We ran DFT (PBE) on Al8CuPtRu6 (Pmmm) and found that its computed bandgap is 0.00 eV.
We ran DFT (PBEsol) on an atomically thin sheet of S6Sn2V (+1% in-plane biaxial strain) and found that its spin polarisation near the Fermi level is 90.16 %, its highest spin magnetic moment among all atomic sites is 0.929 μB, its energy relative to the unstrained structure is 1.590 meV per atom and its mean normal membrane stress (tension positive) is 0.828 N/m.
When Co3Al4 (C2/m) is calculated with MEAM (force field) (remark: doubtful: it relaxed to a cell whose proportions differ from the given one's by over 8%), the VRH shear modulus G is 54.97 GPa and the isotropic Young's modulus in the Voigt–Reuss–Hill (VRH) scheme is 142.3 GPa.
We ran DFT (PBEsol) on AsS3Tl3 (R3m) (biaxial ε_∥ = -1%, (11-20) plane) and found that its cell volume per atom is 25.4 A^3/atom. In experiments on unstrained AsS3Tl3 (R3m), the volume is 26.41 Å³/atom (diffraction).